DFT results

* NaScSe2 (Fd-3m): r2SCAN calculated least direct gap 1.55 eV
* tetragonal Cs2HgCl2 (No. 129): HSE06 calculated least direct gap 2.34 eV
* rhombohedral PbMnI4 (No. 166): r2SCAN+rVV10 calculated least direct gap 2.51 eV
* InSiTe3 (P-31m): HSE06 calculated least direct gap 1.25 eV
* monoclinic LuZrTaO6 (No. 8): HSE06 calculated least direct gap 5.27 eV, density 8.59 g/cm³, energy above competing phases 92 meV/atom
* tetragonal ordered Rb0.5K0.5CaP (No. 129): HSE06 calculated least direct gap 2.63 eV
* RbCoO2 (I-42d): r2SCAN+U calculated least direct gap 1.58 eV
* tetragonal Hf2ZrO6 (No. 137): HSE06 calculated least direct gap 6.04 eV
* monoclinic AlTi3N5 (No. 8): HSE06 calculated least direct gap 1.81 eV
* tetragonal ordered TlGa0.5Al0.5Se2 (No. 115): HSE06 calculated least direct gap 1.97 eV
* trigonal Rb2PtF6 (No. 164): HSE06 calculated least direct gap 4.93 eV
* cubic CsRbKP (No. 216): r2SCAN calculated least direct gap 1.71 eV
* cubic Li2CuAs (No. 216): HSE06 calculated least direct gap 1.51 eV
* CrVO4-type TlPO4: r2SCAN calculated least direct gap 1.72 eV
* monoclinic Na2CrF4 (No. 14): r2SCAN calculated least direct gap 2.16 eV
* tetragonal LiBF4 (No. 82): r2SCAN calculated least direct gap 9.23 eV
* orthorhombic KSrTiOsO6 (No. 70): HSE06 calculated least direct gap 1.84 eV, density 6.45 g/cm³
* alpha-Sr3(PO4)2 (No. 166): HSE06 calculated least direct gap 7.57 eV, density 4.49 g/cm³, energy above competing phases -27 meV/atom; vs expt.: density = 4.53 g/cm³ (trigonal)
* coffinite (USiO4): r2SCAN+U calculated least direct gap 1.71 eV
* monoclinic Ac2Ti3Si2O13 (No. 8): HSE06 calculated least direct gap 4.71 eV
* tetragonal LiAlSe2 (No. 122): HSEsol calculated least direct gap 3.82 eV, density 3.49 g/cm³, energy above competing phases -75 meV/atom; vs expt.: LiAlSe2 (Pna21): band gap = 3.6 eV (powder, optical band gap)
* rhombohedral RaBaZrPoO6 (No. 146): HSE06 calculated least direct gap 3.91 eV, density 7.88 g/cm³, energy above competing phases 27 meV/atom
* Li4MgF6 (C2): HSE06 calculated least direct gap 10.51 eV, density 2.71 g/cm³, energy above competing phases 25 meV/atom
* monoclinic Cu3AuSc4O12 (No. 6): r2SCAN calculated least direct gap 1.15 eV
* monoclinic Ca2MnTeO6 (No. 14): HSE06 calculated least direct gap 3.18 eV, density 4.90 g/cm³, energy above competing phases 13 meV/atom
* orthorhombic KCuO2 (No. 63): HSE06 calculated least direct gap 3.36 eV
* triclinic Cu5Fe3Cr2S10 (No. 1): HSE06 calculated least direct gap 1.54 eV, density 4.19 g/cm³
* orthorhombic La4N2Te3 (No. 58): HSE06 calculated least direct gap 1.26 eV, density 5.94 g/cm³
* CrTiO3 (R-3): r2SCAN+rVV10 calculated least direct gap 0.36 eV
* tetragonal Li3BiO4 (No. 136): r2SCANh calculated least direct gap 2.94 eV, calculated band gap with spin-orbit coupling 2.70 eV, density 6.15 g/cm³, energy above competing phases -38 meV/atom
* triclinic MgTa3O5 (No. 2): r2SCAN calculated least direct gap 1.58 eV
* orthorhombic K2Ag2TiS4 (No. 21): HSE06 calculated least direct gap 2.85 eV